Simulation summary

Crystal & Symmetry & Case & Method & Remark & Result & expt. \\
\hline
hexagonal MgZr$_{6}$Sn & P$\bar{6}$m2, No. 187 & hafnium-on-zirconium substitution (site 1 of 2), 1 of 18 replaced & N12 & - & density of states N(E) averaged over approximately E$_{F}$ ± 0.4 eV 0.957 states/eV per atom & - \\
rhombohedral ZnAl$_{4}$As$_{4}$Se(11$\bar{2}$0) surface & R3m, No. 160 & film thickness 8.0 Å & r²SCAN & - & VBM depth below vacuum 5.67 eV & - \\
cubic ZrCd$_{3}$(1 1 1) surface & Pm$\bar{3}$m, No. 221 & film thickness 7.5 Å & r²SCAN & - & average nearest-neighbour interatomic distance 3.058 Å; geometric slab thickness excluding atomic radii 5.074 Å; minimum interatomic distance 3.036 Å & - \\
Pd6Sb2P & P-62m & - & PET-MAD-S 1.6 (machine-learned potential) & - & elastic stiffness c44 23.56 GPa; Hill-averaged Poisson ratio 0.408; longitudinal acoustic velocity (polycrystalline average) 4.017 km s⁻¹; shear sound speed (polycrystalline) 1.584 km s⁻¹; Debye temperature derived from elastic moduli 209.8 K & - \\
monoclinic Sc$_{2}$O$_{3}$ & - & titanium-on-scandium substitution (site 2 of 3), 1 of 18 replaced & PBEsol & - & substitution energy E$_{sub}$ 2.11 eV & - \\
tetragonal Hf$_{2}$TiCrN$_{4}$(1 0 0) surface & I$\bar{4}$m2, No. 119 & film thickness 10.9 Å & r²SCAN & doubtful & work function φ 2.66 eV & - \\
trigonal SnGe$_{10}$Si & P3m1, No. 156 & neutral silicon monovacancy, 48-atom host supercell, chemical potentials taken from the elemental phases & PET-OMat-S (machine-learned potential) & doubtful: a label or description may not fit the structure that was computed & formation energy 2.15 eV & - \\
cubic PbSiO$_{3}$ & Pm$\bar{3}$m, No. 221 & - & vdW-DF3-opt2 & - & bulk elastic modulus 211 GPa & PbSiO3 (P2/c): bulk modulus = 52 GPa (synchrotron X-ray diffraction in a diamond anvil cell with helium) \\
orthorhombic Ta$_{5}$W & Cmmm, No. 65 & - & vdW-DF & - & density of states N(E) averaged over approximately E$_{F}$ ± 0.2 eV 1.129 states/eV per atom & - \\
K2Sn4Se5S3 & P1 & - & HSE06 & - & volume per atom 32.7 Å³ per atom & - \\
hexagonal Zr$_{5}$Sn$_{3}$N & P6$_{3}$/mcm, No. 193 & neutral interstitial zirconium, 36-atom host supercell, chemical potentials taken from the elemental phases & HSE06 & doubtful: it includes the strain energy of another functional's geometry & formation energy 5.14 eV & - \\
VPd3 & P63/mmc & (0001) surface, 6.6 Å film & SevenNet-l3i5 (machine-learned potential) & - & γ$_{surf}$ 1.10 J/m^2 & - \\
Y3CuAl3Ge2 & P31m & - & LDA & - & density of states N(E) averaged over approximately E$_{F}$ ± 0.4 eV 0.413 states/eV per atom & - \\
In3NAsSb & Cm & neutral In vacancy (site 2 of 3), 36-atom cell, from the pure elements & MS1 & doubtful: it includes the strain energy of another functional's geometry & formation energy 1.74 eV & - \\
tetragonal NiCuTe(0 0 1) surface & P4/nmm, No. 129 & film thickness 5.8 Å & HSE06 & doubtful: it includes the strain energy of another functional's geometry & γ$_{surf}$ 0.41 J/m^2 & - \\
trigonal Sr$_{2}$MgS$_{3}$ & P$\bar{3}$m1, No. 164 & neutral interstitial copper atom, 24-atom supercell & BLYP & doubtful & cell spin magnetic moment 0.078 μ_B; maximum site-projected spin moment 0.003 μ_B & - \\
MgYCu4 & F-43m & neutral Cu-on-Y antisite, 24-atom cell & LDA & - & density of states N(E) averaged over approximately E$_{F}$ ± 0.4 eV 0.466 states/eV per atom & - \\
tetragonal Ni$_{5}$SiSe$_{2}$ & I4/mmm, No. 139 & 2D sheet, 3-layer stack & LDA & - & work function φ 4.85 eV & - \\
monoclinic Ag$_{8}$Al$_{3}$(0 0 1) surface & C2/m, No. 12 & film thickness 10.1 Å & r²SCAN+D3(BJ)-ATM+SOC & doubtful: it includes the strain energy of another functional's geometry & γ$_{surf}$ 1.39 J/m^2 & - \\
Hf2NiZnN & P4/nmm & (100) surface, 8.5 Å film & HSE12 & - & work function φ 3.74 eV & - \\
monoclinic CsLiCd$_{3}$O$_{4}$ & Cm, No. 8 & - & MACE-MPA-0 (machine-learned potential) & - & bulk elastic modulus 59 GPa & - \\
tetragonal ScNi$_{2}$B$_{2}$C(1 0 0) surface & I4/mmm, No. 139 & film thickness 5.0 Å & r²SCAN & - & work function φ 4.24 eV & - \\
trigonal Ba$_{6}$Pt$_{2}$Au(10$\bar{1}$0) surface & P$\bar{3}$1m, No. 162 & film thickness 20.5 Å & r²SCAN+rVV10+SOC & - & density of states N(E) averaged over approximately E$_{F}$ ± 0.2 eV 0.702 states/eV per atom & - \\
orthorhombic Hf$_{2}$ZrN & Pnna, No. 52 & neutral interstitial zirconium, 32-atom supercell & HSE12s & - & density of states N(E) averaged over approximately E$_{F}$ ± 0.4 eV 0.434 states/eV per atom & - \\